DFT results

Calculations on Br3 Cd1 Cl3 Rb1 Sb1 (space group P1) with PET-OMat-S (machine-learned potential) yield a shear modulus (Hill average) of 4.09 GPa, a Young's modulus (Hill average) of 10.96 GPa, a highest zone-centre vibration of the computed cell of 216.5 cm⁻¹, an energy of mixing from RbCdSbCl6 and RbCdSbBr6 in the P312 structure of -0.030 meV/atom, a Poisson's ratio (Hill average) of 0.341 and a longitudinal speed of sound in a polycrystal of 2.256 km/s.

Calculations on FeSO4 (space group Pmn21) with hybrid DFT (HSE06) (remark: not the ground state) yield a calculated widest gap near the Fermi level of 4.106 eV, a calculated gap between filled and empty levels of 4.106 eV and a largest spin moment on one atom of 3.616 μB. As measured, FeSO4 (CrVO4 type, Cmcm) has an ordered moment of 4.1 μB (for Fe).

Calculations on Ag1 Hf1 Mg1 Zr1 (space group P4mm) with MACE-MPA-0 (machine-learned potential) (remark: without LO-TO splitting) yield a highest zone-center phonon frequency of 199 cm⁻¹.

Calculations on Cu2SiS3 (space group Imm2) with HSE12 yield a calculated band gap of 1.59 eV. Experimentally, Cu2SiS3 (phase not stated) has a band gap of 2.56 eV.

With DFT-PBEsol, we obtain for an Au-for-Mo substitution (Au_Mo) (6-fold site) in pentamolybdenum trisilicide (space group C2/c) (1 of 20 replaced) a density of states within about 0.4 eV of the Fermi level of 0.662 states/eV per atom.

With DFT-PBEsol, we obtain for Mg1 Nd2 Ni2 (space group P4/mbm) a spin polarisation near the Fermi level of 75.37 % and a largest spin moment on one atom of 3.193 μB.

Calculations on a neutral Ga monovacancy (V_Ga) (site 2 of 8) in As1 Ga8 P7 (space group P1) (32-atom supercell, referenced to the pure elements) with DFT-PBEsol (remark: doubtful) yield a formation energy of 4.20 eV.

Calculations on the (11-20) surface of K2SiH6 (space group P-3m1) (7.9 Å film) with HISS yield a calculated band gap of 2.67 eV.

Calculations on Ir1 Y3 (space group Pnma) with hybrid DFT (HSE06) yield a calculated band gap of 0.00 eV. In experiments on it, the band gap is 0 eV (metallic, no gap).

With DFT (r2SCAN), we obtain for a neutral Nb monovacancy (V_Nb) in Nb₂CuC MAX phase (simulation box of 32 atoms) a density of states within about 0.4 eV of the Fermi level of 0.610 states/eV per atom.

With HISS, we obtain for S substituting for Se in Ba2Ag2NiO2Se2 (space group I4/mmm) (1 in 8) a largest spin moment on one atom of 1.774 μB.

Calculations on a Nb substitutional (Nb_Au) in fcc gold (1 of 27 replaced) with DFT (r2SCAN) yield a lattice constant a of 4.126 Å, a mean distance from the doped site to its 12 nearest neighbours of 2.887 Å and a change in volume per atom of 0.238 %.